Calculated properties

GeSi3 in R3m, at 4 GPa; PBEsol; minimum optical phonon frequency ω_min at the Γ point (imaginary modes negative): 80.69 cm⁻¹
fluorite-type PtSn2; PBE; ΔEf: -0.44 eV atom⁻¹
CrMoN2 in P-3m1; PBE; ΔEf: -0.45 eV atom⁻¹
Hf2Pt2S7Se in Cm; rSCAN (remark: doubtful: it includes the strain energy of another functional's geometry); ΔEf: -1.03 eV atom⁻¹
GeSnSi4N8 in P1, +2.4% uniaxial strain along [100]; PBEsol; mean atomic volume: 10.9 Å³ per atom
Na2PdI6 in I4/mmm; MACE-MPA-0 (machine-learned potential) (remark: doubtful: it relaxed to a cell whose proportions differ from the given one's by over 8%); mean atomic volume: 36.9 Å³ per atom
WRu3O8 in P2/m, biaxial ε∥ = +3%, (001) plane; r2SCAN; E_strain: 15.94 meV/atom; mean in-plane stress (negative in compression): 8.039 GPa
ScVAs2 in R-3m, biaxial ε∥ = -1.6%, (0001) plane; PBEsol; mean atomic volume: 17.4 Å³ per atom
pyrophanite (MnTiO3); PW91; net magnetic moment μ: 0.00 Bohr magnetons per atom
YNbO4 in P-4m2; r2SCAN (remark: doubtful); electron effective mass: 0.68 m₀
HgZnSSe in R3m; PET-OMAD-S (machine-learned potential); ΔEf: -0.45 eV atom⁻¹
Ag in I4/mmm; GFN1-xTB (tight binding); mean atomic volume: 19.1 Å³ per atom; vs experiment: Ag (Fm-3m): volume = 17.05 Å³/atom (293 K, diffraction)
AlB3N2P2 in P3m1; PBE; theoretical bandgap energy: 0.00 eV
GeS, nanosheet, fixed GeSe cell; WC; conduction band minimum below the vacuum level: 3.61 eV
TaCr2 in P63/mmc, 20 GPa; vdW-DF-cx; electronic DOS in a window of about ±0.4 eV centered on the Fermi energy: 0.900 states/eV per atom
Ti2SiGe in Pmmm, [100] axis strained uniaxially by +0.8%; PBE; electronic DOS in a window of about ±0.2 eV centered on the Fermi energy: 0.576 states/eV per atom
Ba2SrTi3O9 in Cmmm, biaxial ε∥ = -3%, (001) plane; PBEsol; mean atomic volume: 11.9 Å³ per atom
gamma-VH2; MACE-MPA-0 (machine-learned potential); longitudinal sound speed in the polycrystalline material: 7.956 km s⁻¹; polycrystalline shear wave velocity: 3.990 km s⁻¹; Debye temperature (elastic): 724.2 K
TiSiO4 in Cmmm, biaxial ε∥ = +0.8%, (010) plane; PET-OMat-S (machine-learned potential); mean atomic volume: 9.5 Å³ per atom
Sn3SiGe4 in P-43m; GFN1-xTB (tight binding); mean atomic volume: 26.7 Å³ per atom
BiAs in R3m; PBE; minimum optical phonon frequency ω_min at the Γ point (imaginary modes negative): 107.4 cm⁻¹
AlIn3P4 in P-43m; HSE06@PBE; theoretical direct band gap: 2.029 eV; vs experiment: AlIn3P4 (alloy, P63mc): band gap = 2.05 eV (nanostructure, 300 K, cathodoluminescence)
CsAu4Se3 in P4/mmm; PET-OMAD-S (machine-learned potential); elastic stiffness constant C44: 16.84 GPa; isotropic Poisson ratio (VRH): 0.387; longitudinal sound speed in the polycrystalline material: 2.340 km s⁻¹; polycrystalline shear wave velocity: 1.003 km s⁻¹; Debye temperature (elastic): 117.3 K
Au, 6 GPa; PBEsol; mean atomic volume: 16.5 Å³ per atom; vs experiment: Au (Fm-3m) at ambient pressure: volume = 16.96 Å³/atom (diffraction)
LiScS2 in R-3m, biaxial ε∥ = -2%, (0001) plane; PBE+D3(BJ)-ATM; theoretical bandgap energy: 1.19 eV
TiVP4O14 in P1, biaxial ε∥ = -2%, (001) plane; PET-OMat-S (machine-learned potential); mean atomic volume: 13.2 Å³ per atom
Mg2Pb in Fm-3m, +3% uniaxial strain along [001], other dimensions held; PBE; electronic DOS in a window of about ±0.2 eV centered on the Fermi energy: 0.121 states/eV per atom; E_strain: 4.349 meV/atom; longitudinal stress in uniaxial tension (+) or compression (−): 1.597 GPa
hcp Co in P63/mmc, biaxial ε∥ = -3%, (0001) plane; r2SCAN; theoretical bandgap energy: 0.00 eV; vs experiment: unstrained Co (P63/mmc): band gap = 0 eV (a metal, no gap)
YScIn2N4 in Pmmm, [001] axis strained uniaxially by +3%; PET-MAD-S 1.6 (machine-learned potential); minimum optical phonon frequency ω_min at the Γ point (imaginary modes negative): 103.5 cm⁻¹
NaSbTe2 in R-3m; LDA; mean atomic volume: 29.8 Å³ per atom
CdZnSe2 in Cm, -2.4% equibiaxial strain in (001), other strain components zero; PBEsol; avg. NN distance rNN: 2.455 Å; shortest bond length from Se to its first coordination sphere: 2.401 Å; distance from Se to its farthest first-shell neighbor: 2.602 Å
Zn3SSe2 in Cmc21, biaxial ε∥ = -4.5%, (100) plane; r2SCAN; a: 12.34 Å; lattice constant b: 6.506 Å; cell parameter along the c axis: 6.164 Å; density ρ: 5.184 g/cc; avg. NN distance rNN: 2.338 Å; shortest bond length from S to its first coordination sphere: 2.295 Å